Simulation summary

crystal	symmetry	system	measured	theory	remark	result
SnGe4Si	P21	-	-	r2SCAN	-	volume 24.0 Å3/atom
BaHfMoO6	F-43m	-	-	PBE0@PBE	-	calculated direct band gap 3.780 eV
In2AlAsSb2	Imm2	pressurized to 3 GPa	-	PBE+D4	-	calculated band gap 0.27 eV
In2S2Te	I4/mmm	-	-	PBE+D3(BJ)	without LO-TO splitting	maximum zone-center phonon frequency (no LO-TO splitting) 278 cm⁻¹
SnGeSb8Se14	P2/m	-	-	rev-vdW-DF2	-	average Se-site bond length (first coordination sphere) 2.914 Å
In2GaAlSb4	R3m	-	-	SevenNet-0+D3(BJ) (machine-learned potential)	-	second-order elastic constant C44 12.28 GPa; Poisson's ratio (Voigt–Reuss–Hill average) 0.372; theoretical Vickers hardness (Hv, empirical model) 1.889 GPa; aggregate compressional wave velocity VP 3.409 km s⁻¹; vt (polycrystal) 1.539 km s⁻¹; Debye temperature from elastic constants 162.8 K
Hf2N2O	Cmc21	lattice parameters set to Ti2N2O values	-	SCAN	-	calculated band gap 3.30 eV
BiSbS3	-	2D sheet	-	GLLB-SC	-	reciprocal of the direction-averaged inverse hole effective mass 0.796 m0
CO2	I-42d	-	CO2 (Pa-3): volume = 14.82 Å³/atom (150 K, diffraction)	r2SCAN	-	volume 7.6 Å3/atom
In2Si2O7	C2/m	+3% biaxial strain in the (100) plane	In2Si2O7 (C2/m): a = 6.626, b = 8.604, c = 4.707 Å (single crystal, 300 K, single-crystal X-ray diffraction, on the paper's own axes); unstrained In2Si2O7 (C2/m): density = 5112 kg/m³, or 5.112 g/cm³	LDA	-	lattice parameter a 6.406 Å; cell parameter along the b axis 8.817 Å; length of lattice vector c 4.845 Å; D_calc 4.967 g/cc; mean nearest-neighbour (NN) spacing 1.730 Å; min. In–1NN distance 2.117 Å
BaCaFe2O6	P4/mmm	in the ferromagnetic phase	-	PBEsol	-	highest spin magnetic moment among all atomic sites 2.757 Bohr magnetons
TiCoCl6	R3	-	-	r2SCAN+rVV10	-	me* 2.87 m0
Ta2WC3	Cmcm	-	-	PBEsol	-	density of states within about 0.4 eV of the Fermi energy 0.383 states/eV per atom; polycrystalline shear modulus in the Voigt-Reuss-Hill approximation 233.0 GPa; aggregate Young's modulus Y (VRH) 574.9 GPa
PdNi9Al2	P4/mmm	(001) plane strained biaxially by -2%	-	WC	doubtful	total magnetic moment per atom 0.23 μB per atom
TaNbC2	Imma	-	-	MACE-MPA-0 (machine-learned potential)	-	compression modulus 361 GPa
W2MoC2Si	Amm2	-	-	PBE	-	longest W bond length in the first coordination shell 2.216 Å
As2SiTeO8	Pm	-	-	RPBE	-	me* 0.88 m0
RbNa7Ni2O6	C2/m	-	-	r2SCAN	-	total magnetic moment per atom 0.00 μB per atom
KSn2	Fd-3m	-	-	SevenNet-0 (machine-learned potential)	-	polycrystalline shear modulus in the Voigt-Reuss-Hill approximation 10.92 GPa; aggregate Young's modulus Y (VRH) 29.30 GPa; second-order elastic constant C11 40.50 GPa; second-order elastic constant C12 26.01 GPa; second-order elastic constant C44 14.37 GPa; Poisson's ratio (Voigt–Reuss–Hill average) 0.342
InGaN2	P-4m2	+4.5% axial strain along [001] at fixed cross-section	-	GFN1-xTB (tight binding)	-	lowest zone-centre optic mode frequency (negative when imaginary) 104.7 cm⁻¹
orthorhombic TiNiSi	Pnma	-	-	PBE	-	density of states within about 0.4 eV of the Fermi energy 0.524 states/eV per atom
Sn3TiS2Se6	P-3m1	-	-	PET-OMAD-S+D3(BJ) (machine-learned potential)	without LO-TO splitting	maximum zone-center phonon frequency (no LO-TO splitting) 336 cm⁻¹
FeNi3	Pmmm	-	FeNi3 (Pm-3m): volume = 11.14 Å³/atom (diffraction)	LDA	-	volume 10.2 Å3/atom
Nb2MoO6	P42/mnm	ε_[001] = -1.5%, uniaxial	-	r2SCAN	-	lattice parameter a 4.944 Å; length of lattice vector c 8.454 Å; D_calc 6.070 g/cc; mean nearest-neighbour (NN) spacing 2.014 Å; min. Mo–1NN distance 2.054 Å; longest Mo bond length in the first coordination shell 2.098 Å